Q: What does r²SCAN give for Li2CuTaSe4 (space group P-42m)?
A: The incompressibility is 15 GPa.

Task: estimate the r²SCAN result for CoNiSi4 (space group I4_1/amd).
Answer: formation energy from the elements -0.42 eV atom⁻¹

Q: What does r2SCAN+D4 give for Li2Ag4Te3 (space group P-3m1)?
A: The total magnetic moment per atom is 0.00 μ_B/atom.

Task: estimate the rev-vdW-DF2 result for OF (space group C2).
Answer: formation energy from the elements -0.21 eV atom⁻¹

Q: What does r²SCAN give for the (111) surface of Fe2NiSi (space group Fm-3m)?
A: The γ_surf is 1.50 J m-2.

Q: What does r2SCAN, from the Fermi surface give for MgAu4Zn3 (space group Im-3m)?
A: The mean plasma energy ħω_p is 8.84 eV.

Task: estimate the r2SCAN+U result for Mn2PdO6 (space group P-31m).
Answer: V/N 9.5 A^3/atom

Task: estimate the r²SCAN result for V5ReH3 (space group Cm).
Answer: formation energy from the elements -0.24 eV atom⁻¹

Task: estimate the r2SCAN+U result for ZnMnIn4O8 (space group F-43m).
Answer: shear modulus of elasticity 59 GPa and tensile modulus 157 GPa

Task: estimate the r2SCAN+rVV10 result for CsIn3F6 (space group Fm-3m).
Answer: total magnetic moment per atom 0.00 μ_B/atom

In the lab, Bi3(TeO6)(BO3) (P63) shows a volume of 13.97 Å³/atom (293 K, diffraction).
Q: What does HSE06 give for Bi3(TeO6)(BO3) (space group P6_3)?
A: The V/N is 14.2 A^3/atom.

Task: estimate the r²SCAN result for In6MoO12 (space group R3).
Answer: density ρ 6.63 g/cm^3, ΔE vs. competing phases 101 meV per atom and cohesive energy (E_coh) 4.66 eV atom⁻¹

Task: estimate the r²SCAN result for ScGe2 (021) (space group Cmcm).
Answer: γ_surf 1.14 J m-2

Task: estimate the r²SCAN result for Fe6Co (space group R-3m).
Answer: V/N 11.5 A^3/atom

Task: estimate the r2SCAN+rVV10 result for K2In2BiSb (space group P4/nmm).
Answer: density ρ 4.85 g/cm^3, ΔE vs. competing phases 71 meV per atom, cohesive energy (E_coh) 2.47 eV atom⁻¹ and density of states at the Fermi level 0.27 per eV per atom

Task: estimate the r²SCAN result for the (110) surface of Mg2Ga4Al (space group I4/mmm).
Answer: γ_surf 0.94 J m-2